RbKAuBi (space group Ama2), Te dopant on a Bi site, 1/8 substitution; r2SCAN+D4 (remark: doubtful: it includes the strain energy of another functional's geometry); ΔE_sub -0.5 eV
Sb2OS2 (space group Cmc21); r2SCAN meta-GGA; volume per atom 22 A^3/atom [measured: Sb2OS2 (P-1): volume 22.01 Å³/atom (diffraction)]
Nb₂MoVS₈ (space group Pmm2); DFT-LDA; electronic density of states near the Fermi level (within about 0.4 eV) 0.599 states/eV per atom; DOS spin polarization near EF -3.05 %; maximum atom-resolved spin moment 0.794 μB
Pt2Ag3 (space group P2/m), neutral Ag vacancy (site 3 of 3), 30-atom cell, Pt-rich; r2SCAN+SOC (remark: doubtful: it includes the strain energy of another functional's geometry); defect formation enthalpy ΔHf 1.0 eV
Cu₂Al₃ (space group P3̄m1), As dopant on an Al site (6-fold site), 1/18 substitution; SevenNet-0 (machine-learned potential); ΔE_sub 1.2 eV
NbW₄Mo₅ (space group P4/mmm); PET-MAD-S 1.6 (machine-learned potential) (remark: without LO-TO splitting); ω_max(Γ) 243 cm^-1
SiN₂ (space group Pa3̄), Sn dopant on a Si site, 1/16 substitution; SevenNet-l3i5 (machine-learned potential); ΔE_sub 4.3 eV
MnSe (space group Amm2), As dopant on a Se site (5-fold site), 1/12 substitution; PET-OMat-S (machine-learned potential); ΔE_sub 0.7 eV
Pd₂AsSe (space group P2₁/c), neutral As vacancy, 32-atom supercell, elemental reference states; optB88-vdW (remark: doubtful: it includes the strain energy of another functional's geometry); defect formation enthalpy ΔHf 0.6 eV
Sn₂Te₅ (100) (space group C2/m), 17.5 Å slab; optB86b-vdW; ionization energy 4.8 eV
In3BN4 (space group P63mc); PET-OMAD-S (machine-learned potential); ΔEf -0.1 eV per atom
Ta₂AgAl₃ (space group P6₃/mmc); r2SCAN-L; electronic density of states near the Fermi level (within about 0.4 eV) 0.273 states/eV per atom